r2SCAN meta-GGA predicts that InZnAsS (space group #160) has a volume of 24.3 Å3/atom.
MACE-MPA-0 (machine-learned potential) gives ordered Sc0.5Al0.25Ga0.25N (space group #6) (superlattice with a 1 + 1 repeat) a volume of 12.8 Å3/atom.
PET-MAD-S 1.6 (machine-learned potential) gives LiBaAs (space group #63) a volume of 31.3 Å3/atom.
r2SCAN meta-GGA predicts that Au3RhTi2 (space group #99) has a volume of 16.2 Å3/atom.
MACE-MPA-0 (machine-learned potential) predicts that GaFeMnMo (space group #216) has a volume of 13.1 Å3/atom.
SevenNet-l3i5 (machine-learned potential) predicts that zircon-type CrLuO4 has a volume of 12.9 Å3/atom. In the lab, CrLuO4 (I41/amd) shows a volume of 12.71 Å³/atom (diffraction).
PET-OMAD-S (machine-learned potential) gives Ta6GaPt (space group Pm-3) a volume of 16.8 Å3/atom.
r2SCAN meta-GGA predicts that Ir5Ti (space group #65) has a volume of 14.4 Å3/atom.
PET-OMat-S (machine-learned potential) gives Ag3Cu3Pt2 (space group #166) (superlattice with a 1 + 1 repeat) a volume of 15.1 Å3/atom.
r2SCAN meta-GGA gives AlWTa2 (space group #123) a volume of 16.8 Å3/atom.
SevenNet-0 (machine-learned potential) gives PtNiCo4 (space group #11) (superlattice with a 4 + 4 repeat) a volume of 11.7 Å3/atom.
DFT (PBEsol) gives Ni3Ir3Hf2 (space group #47) a volume of 13.9 Å3/atom.
HSE06 hybrid DFT predicts that orthorhombic IrV has a volume of 13.4 Å3/atom. Experimentally, it has a volume of 13.67 Å³/atom (diffraction).
SG4 gives Mg2PbSnSe2Te2 (space group #156) (superlattice with a 1 + 1 repeat) a volume of 30.6 Å3/atom.
DFT (PBEsol) predicts that BiCaSbO4 (space group #12) (superlattice with a 2 + 2 repeat) has a volume of 16.5 Å3/atom.
PET-OMat-S+D3(BJ) (machine-learned potential) gives AlRbP (space group #12) a volume of 25.1 Å3/atom.
DFT-LDA gives hcp Al (space group P63/mmc) a volume of 16.0 Å3/atom. Measurements on Al (Fm-3m) find a volume of 16.60 Å³/atom (diffraction).
DFT (PBEsol) predicts that ScNbN2 (space group P63/mmc) has a volume of 10.6 Å3/atom.
rev-vdW-DF2 gives WS2 (space group R-3m) a volume of 17.7 Å3/atom. When WS2 (R3m) is measured, the volume is 17.74 Å³/atom (diffraction).
rVV10 predicts that CdCN2 (space group #166) has a volume of 13.6 Å3/atom. Experimentally, it has a volume of 13.10 Å³/atom (diffraction).
MACE-MPA-0 (machine-learned potential) gives VCoNiSi3 (space group R3m) a volume of 13.5 Å3/atom.
r2SCAN meta-GGA gives Mo2CoCu (space group Pmm2) a volume of 13.1 Å3/atom.
HSE06 hybrid DFT gives ordered Pd3Al0.5In0.5 (space group #166) (superlattice with a 2 + 2 repeat) a volume of 15.3 Å3/atom.
DFT (PBEsol) gives Bi2SrHg4 (space group #166) a volume of 28.8 Å3/atom.